DFT results

Formula  Symmetry  Case  Method  Result  lab value
Cr2O3  R-3c  -1% biaxial strain in the (10-10) plane  WC  calculated direct gap Eg,dir 1.621 eV  Cr2O3 (corundum, R-3c): smallest direct gap = 3.2 eV (film, 300 K, UV-Vis-IR absorption)
trigonal HfTiTa2Nb2C6  P3m1  uniaxial strain ∥ [0001]: +2.4%  DFT-PBEsol  V/N 11.1 Å³/atom  -